At the N12 level, YAl2BP4 in Imm2, #44 shows a calculated energy gap of 0.0 eV.
At the SCC-DFTB+LJ (tight binding) level, C34H16 in P2_1/c, #14 shows a calculated lowest direct bandgap of 1.828 eV.
At the r2SCAN level, Sn2Pb3Se3Te2 in R-3m, #166 (remark: doubtful: the gap is so narrow that the bands may be inverted) shows a hole effective mass mh* harmonically averaged over directions of 0.089 m_0.
According to PBEsol, the yttrium bismuth nitride Y2BiN2 in I4/mmm, #139 has a lowest zone-center optical phonon frequency (negative if imaginary) of 43.53 cm^-1.
According to HSE06, Ba2SBr2 in R-3m, #166 (on the lattice of Pb2SBr2) has a calculated energy gap of 3.9 eV.
According to HSEsol, Cs3Rb3Bi2 in P3m1 has a calculated energy gap of 0.2 eV.
According to SevenNet-0 (machine-learned potential), the strontium molybdenum fluoride SrMoF6 in R-3m, #166 has a mean atomic volume of 14 Å^3/atom.
According to AM05, the Fe-Rh-Au-Ga compound FeRh4AuGa2 in P4/mmm, #123 (remark: doubtful: it includes the strain energy of another functional's geometry) has an E_form of -0.3 eV atom⁻¹.
According to r2SCAN, the lithium sodium fluoride LiNa2F6 in P321, #150 (remark: doubtful: a missing or small moment may come from starting with too little spin, or none) has a density of states within about 0.2 eV of the Fermi energy of 1.752 states/eV per atom.
According to PBEsol, the magnesium lead tin selenide MgPb3Sn2Se6 in P3m1, #156 has an elastic tensor component C44 of 44.74 GPa, a Poisson's ratio (Voigt–Reuss–Hill average) of 0.275, a polycrystalline longitudinal sound velocity of 3.670 km s⁻¹, a transverse sound velocity vt of the polycrystalline aggregate of 2.044 km s⁻¹ and an elastic-constant Debye temperature TD of 227.6 K.
According to PBEsol+SOC, ordered LiMg0.5Cd0.5N in R3m, #160 has a hole effective mass mh* harmonically averaged over directions of 0.349 m_0.
At the r2SCAN level, Ga6As5Sb in P3m1, #156 shows a mean atomic volume of 24 Å^3/atom.
According to HSE06, K4HClBr2 in P2/m, #10 (remark: doubtful: it includes the strain energy of another functional's geometry) has an E_form of -1.5 eV atom⁻¹.
According to PBEsol, the Cr-Ga compound CrGa in P2_1, #4 (on the lattice of CrSn) has a density of states within about 0.2 eV of the Fermi energy of 0.626 states/eV per atom and a largest atomic spin magnetic moment of 3.153 μB.
According to r2SCAN, the Co-Al compound Co8Al in I4/mmm, #139 (remark: doubtful: it includes the strain energy of another functional's geometry) has an E_form of -0.1 eV atom⁻¹.
According to r2SCAN+D3(BJ), AsCl5 in C2/m, #12 has a mean atomic volume of 26 Å^3/atom.
According to SevenNet-0 (machine-learned potential), HoBi2O4Cl in P4/mmm, #123 has a mean atomic volume of 17 Å^3/atom. When it is measured, the volume is 16.46 Å³/atom (diffraction).
According to HSE06, SrPdAs2O6 in R3m has a conduction-band effective mass of 0.97 m_0.
At the Stillinger-Weber (force field) level, 8H-ZnS in P6_3mc, #186 (+2.4% biaxial strain in the (11-20) plane) shows a mean atomic volume of 20 Å^3/atom. When unstrained ZnS (8-layer polytype, P63mc) is measured, the volume is 19.71 Å³/atom (diffraction).
According to AM05, the Nb-Mo compound NbMo in R-3m, #166 has a density of states within about 0.2 eV of the Fermi energy of 0.893 states/eV per atom and an avg. Fermi velocity vF of 5.829 10⁵ m/s.
At the B1WC level, Al2GeS in I-42d, #122 (at 6 GPa) shows a photon energy at which the absorption coefficient reaches 10 μm⁻¹ of 2.928 eV, a power reflection coefficient at 589 nm of 28.60 %, a refractive index at a wavelength of 589 nm of 3.299, an imaginary refractive index (589 nm) of 0.003, a refractive index at a wavelength of 193 nm of 1.886 and an imaginary refractive index (193 nm) of 2.434.
According to LDA, FeIrNi6 in P4/mmm has a total magnetic moment per atom of 0.8 μ_B/atom.
At the r2SCAN+D3(BJ) level, the platinum palladium selenide Pt2PdSe6 in P-31m, #162 (+0.75% shear strain between [11-20] and [1-100]) shows a density of states within about 0.2 eV of the Fermi energy of 0.236 states/eV per atom, a strain energy per atom of 0.207 meV/atom and a tangential stress of 0.433 GPa.
According to PBEsol, SrTaNO2 in Pmc21 (+1% uniaxial strain along [010]) has a 50th-percentile optical transition energy of 5.570 eV, a strain energy per atom of 0.910 meV/atom and a σ (uniaxial, tension positive) of 2.356 GPa.